Computed values

| crystal | space group | system | theory | remark | net moment [μB/atom] | lab value |
|---|---|---|---|---|---|---|
| palladium ruthenium fluoride (PdRuF6) | R-3 | - | optPBE-vdW | doubtful: a missing or small moment may come from starting with too little spin, or none | 0.2 | - |
| iron scandium nitride (Fe6Sc2N) | P4/mmm | lattice parameters set to Fe6Ga2N values | DFT-LDA | - | 0.8 | - |
| manganese sulfide (MnS2) | P63mc | -2.4% (0001) biaxial strain | HSE | - | 1.0 | - |
| NbCo2 intermetallic | P63/mmc | -1.6% (0001) biaxial strain | HISS | doubtful: the run may have ended in a false, metastable or unconverged electronic or spin state | 1.3 | - |
| CrPd2Ag intermetallic | P4/mmm | - | GGA-PBEsol | - | 0.9 | - |
| molybdenum chromium nitride (Mo2CrN) | P63/mmc | - | vdW-DF-cx | - | 0.2 | - |
| Ti6Fe7 intermetallic | R-3m | - | r²SCAN | doubtful | 0.7 | - |
| FeIr4Al3 intermetallic | P4/mmm | - | r²SCAN+SOC | - | 0.6 | - |
| NpAlGa intermetallic | P6/mmm | - | optB86b-vdW | - | 1.1 | - |
| copper iron tin sulfide (Cu6Fe2SnS8) | P-4m2 | - | r²SCAN | not the ground state | 0.4 | - |
| Ti5Co4Al intermetallic | P4/mmm | - | r²SCAN | - | 0.5 | - |
| cesium iron sulfide (Cs3FeS4) | I4/mmm | - | r²SCAN | not the ground state | 0.6 | - |
| manganese titanium bromide (MnTiBr6) | R-3 | - | TASK | - | 0.6 | - |
| Y2Mo2O7 pyrochlore | - | uniaxial strain ∥ [001]: +0.8% | r²SCAN | - | 0.4 | - |
| β-O | - | - | rev-vdW-DF2 | - | 1.0 | - |
| CoNiCu intermetallic | P3m1 | - | r²SCAN | - | 0.8 | - |
| PrNi5 intermetallic | P6/mmm | +2.4% (0001) biaxial strain | MGGAC | doubtful | 0.6 | - |
| lanthanum molybdenum oxide (LaMoO4) | I41/amd | - | r²SCAN | - | 0.2 | - |
| manganese gallium germanide (Mn5Ga2Ge) | I-4m2 | -1% (001) biaxial strain | GGA-PBEsol | not the ground state | 0.0 | - |
| Ni5FeCo4 intermetallic | P4/mmm | lattice parameters set to Mn5FeCo4 values | SOGGA | - | 1.3 | - |
| chromium cobalt gallium sulfide (Cr4CoGaS8) | F-43m | - | GGA-PBEsol | doubtful | 0.7 | - |
| FeCo8 | I4/mmm | -1.6% uniaxial strain along [100] | GGA-PBEsol | - | 1.7 | - |
| Mn2Cu3Al intermetallic | P4mm | - | GGA-PBEsol | - | 1.0 | - |
| titanium chloride (TiCl3) | - | sheet | r²SCAN | - | 0.2 | - |
| Co3Cu2AgIn2 intermetallic | R3m | - | r²SCAN | - | 0.6 | - |
| magnesium aluminum iron sulfide (Mg2Al2FeS6) | C2/m | - | r²SCAN | - | 0.4 | - |
| V2Cr2Al5 | Immm | - | optPBE-vdW | - | 0.2 | - |
| gadolinium aluminum germanide (Gd3Al2Ge2) | Cmcm | - | PBE+U | - | 3.2 | - |
| Mn3Fe3Co2Ni2 intermetallic | P4mm | - | mBEEF | - | 2.2 | - |
| sodium chromium sulfide (NaCrS2) | P-3m1 | - | r²SCAN+SOC | - | 0.7 | - |
| double perovskite Ba2FeMoO6 | - | -2.4% (110) biaxial strain | SOGGA | - | 0.4 | unstrained Ba2FeMoO6 (Fm-3m): saturation moment per atom = 0.39 μB (powder, 5 K, SQUID magnetometry at 5 T) |
| barium nickel oxide (Ba3Ni2O6) | I4/mmm | -2.4% (100) biaxial strain, out-of-plane dimension fixed | r²SCAN | - | 0.2 | - |